| formula | symmetry | system | functional | remark | result | measured |
|---|---|---|---|---|---|---|
| rhombohedral Al2CS | R3m | -1% [1-100] uniaxial strain | r²SCAN | - | calculated band gap 1.16 eV | - |
| monoclinic TaNbO5 | Pm | - | GGA-PBEsol | - | lattice constant a 3.841 Å; lattice constant b 3.855 Å; lattice constant c 6.775 Å; density 6.096 g/cm³; mean distance to the nearest neighbour 1.922 Å; β of the conventional cell 106.0 ° | - |
| monoclinic Sr2CP2Cl2 | C2/m | (001) plane strained biaxially by -3% | GLLB-SC | - | hole mass (harmonic mean over directions) 1.001 m_e | - |
| Zn5MnSe2Te4 | Cm | - | GGA-PBE | - | mean electron effective mass 0.08 m_e | - |
| 4H-SiC | P63mc | +3% uniaxial strain along [0001] | PET-OMAD-S (machine-learned potential) | - | volume 10.6 Å³/atom | unstrained SiC (R3m): volume = 10.36 Å³/atom (diffraction) |
| orthorhombic W3Hf5Si6Ge2 | Pmm2 | - | GGA-PBEsol | - | longest distance from Ge to its first shell of neighbours 3.210 Å | - |
| orthorhombic KAgCrF6 | Imma | - | PBE+U | - | net magnetic moment 0.22 μB/atom | - |
| orthorhombic Pb4SSeTe2 | Pmm2 | (001) plane strained biaxially by +0.8% | optB86b-vdW | doubtful: the result may have an error that comes from the set-up or the analysis | mean electron effective mass 0.18 m_e | - |
| orthorhombic PbAl2TiO6 | Imm2 | - | MACE-MPA-0+D3(BJ) (machine-learned potential) | - | volume 10.4 Å³/atom | - |
| Sr2Mn2O5 | P4/mmm | spins ferromagnetic | GGA-PBEsol | - | density of states within about 0.2 eV of the Fermi level 0.120 states/eV per atom; spin polarisation near the Fermi level 42.21 %; largest spin moment on one atom 2.760 μB | Sr2Mn2O5 (Pbam): ordered moment = 3.44 μB (for Mn, at 20 K, by neutron diffraction, on a powder) |
| monoclinic HfNbV2S8 | P2/m | - | r²SCAN | - | calculated band gap 0.00 eV | - |
| rhombohedral In5P2As3 | R3m | (11-20) plane strained biaxially by -0.75% | GGA-PBEsol | - | lattice constant a 4.231 Å; lattice constant c 51.60 Å; density 5.326 g/cm³; mean distance to the nearest neighbour 2.571 Å; shortest distance from P to its first shell of neighbours 2.539 Å; longest distance from P to its first shell of neighbours 2.575 Å | - |